DFT results

Be1 Hg2 Te3 (space group Cmc2_1) by DFT-r2SCAN → refractive index for light polarized along the a axis 3.223, refractive index for light polarized along the b axis 3.233, n (E ∥ c) 3.146
Mg3 Mo1 N4 (space group Pmn2_1) by DFT-r2SCAN → refractive index for light polarized along the a axis 2.217, refractive index for light polarized along the b axis 2.163, n (E ∥ c) 2.245
Al1 In1 Se2 Te2 Zn1 (space group P1) by DFT-r2SCAN → RI for light linearly polarised in the direction θ = 70° (from z), φ = 170° (from x) 2.676, RI for light linearly polarised in the direction θ = 49° (from z), φ = 62° (from x) 2.690, RI for light linearly polarised in the direction θ = 47° (from z), φ = −81° (from x) 2.746
Au2 O7 Se2 (space group Pba2) by r2SCAN and r2SCAN+rVV10 → refractive index for light polarized along the a axis 2.380, refractive index for light polarized along the b axis 2.441, n (E ∥ c) 1.907
h-lithium tetrahydroborate by DFT-r2SCAN → refractive index n⊥ for polarisation normal to c 1.546, n (E ∥ c) 1.513
cesium lead carbonate fluoride (CsPb(CO3)F) (space group P-6m2) by DFT-r2SCAN → refractive index n⊥ for polarisation normal to c 1.822, n (E ∥ c) 1.684
O7 Sc3 Ta1 (space group C222_1) by DFT-r2SCAN → refractive index for light polarized along the a axis 2.177, refractive index for light polarized along the b axis 2.196, n (E ∥ c) 2.122
Be1 S2 Zn1 (space group Pna2_1) by DFT-r2SCAN → refractive index for light polarized along the a axis 2.267, refractive index for light polarized along the b axis 2.286, n (E ∥ c) 2.301
In1 Sb1 Se1 (space group Pm) by r2SCAN and r2SCAN+rVV10 → RI for light linearly polarised in the direction θ = 82° (from z), φ = 0° (from x) 2.598, RI for light linearly polarised in the direction θ = 8° (from z), φ = 180° (from x) 2.762, refractive index for light polarized along the b axis 3.002
As1 Mg2 P3 Sn2 (space group C2) by DFT-r2SCAN → n (E ∥ c) 2.870, refractive index for light polarized along the b axis 2.874, RI for light linearly polarised in the direction θ = 64° (from z), φ = 0° (from x) 2.976
CdZnTe2 (space group P3m1) by DFT-r2SCAN → refractive index n⊥ for polarisation normal to c 2.728, n (E ∥ c) 2.774
S4 Se1 Zn5 (space group I-4m2) by DFT-r2SCAN → refractive index n⊥ for polarisation normal to c 2.369, n (E ∥ c) 2.369
In2 Se1 Te2 (space group I4_1md) by r2SCAN and r2SCAN+rVV10 → refractive index n⊥ for polarisation normal to c 2.484, n (E ∥ c) 2.388
GaNb(PO4)2(SO4) (space group Cc) by DFT-r2SCAN → RI for light linearly polarised in the direction θ = 19° (from z), φ = 180° (from x) 1.722, refractive index for light polarized along the b axis 1.754, RI for light linearly polarised in the direction θ = 71° (from z), φ = 0° (from x) 1.773
3R-tungsten disulphide (space group R3m) by DFT-r2SCAN → refractive index n⊥ for polarisation normal to c 3.652, n (E ∥ c) 2.342; vs experiment: WS2 (P63/mmc): refractive index = 3.75 (at 1550 nm, in the basal plane, spectroscopic ellipsometry); WS2 (layered, uniaxial, P63/mmc): refractive index = 2.44 (at 1550 nm, along c, spectroscopic ellipsometry)
Ba4 O12 Ti3 Zr1 (space group I4mm) by DFT-r2SCAN → refractive index n⊥ for polarisation normal to c 2.325, n (E ∥ c) 2.241